First-principles data

Ag₂TeI₄ [#87], (100)-plane biaxial strain: +1.6% by GFN1-xTB (tight binding) (remark: without LO-TO splitting) => highest Γ-point phonon frequency 170 cm⁻¹
LiCuGa2Se4 [I-4] by vdW-DF (remark: without LO-TO splitting) => highest Γ-point phonon frequency 360 cm⁻¹
LuBiO₃ [#148] by DFT (PBEsol) (remark: without LO-TO splitting) => highest Γ-point phonon frequency 549 cm⁻¹
NiPtCu₈ [#10] by SevenNet-l3i5 (machine-learned potential) (remark: without LO-TO splitting) => highest Γ-point phonon frequency 267 cm⁻¹
tetragonal PTO [#99], uniaxially strained by +1% along [100] by DFT (PBEsol) (remark: without LO-TO splitting) => highest Γ-point phonon frequency 659 cm⁻¹ [expt.: unstrained PbTiO3 (tetragonal perovskite, P4mm): highest zone-centre phonon 626.8 cm⁻¹ (ceramic, 300 K, unpolarised Raman)]
Pb₂SiGe₃ [#8], constrained to the Sn₂SiGe₃ lattice by DFT (PBEsol) (remark: without LO-TO splitting) => highest Γ-point phonon frequency 391 cm⁻¹
SrIrF₆ [#148] by SevenNet-l3i5 (machine-learned potential) (remark: without LO-TO splitting) => highest Γ-point phonon frequency 621 cm⁻¹
L12 Ni3Ge [Pm-3m], -3% biaxial strain in the (111) plane by DFT (LDA) (remark: without LO-TO splitting) => highest Γ-point phonon frequency 363 cm⁻¹
Ni₂B (dinickel boride) [#140], (001)-plane biaxial strain: +2% by DFT (r2SCAN) (remark: without LO-TO splitting) => highest Γ-point phonon frequency 461 cm⁻¹
CaMg₂S₃ [#164] by PET-MAD-S 1.6 (machine-learned potential) (remark: without LO-TO splitting) => highest Γ-point phonon frequency 377 cm⁻¹
GaAl₅P₃Bi₃ [#25] by DFT (r2SCAN) (remark: without LO-TO splitting) => highest Γ-point phonon frequency 412 cm⁻¹
Mg2C [Fm-3m], +3% biaxial strain in the (001) plane by BLYP (remark: without LO-TO splitting) => highest Γ-point phonon frequency 361 cm⁻¹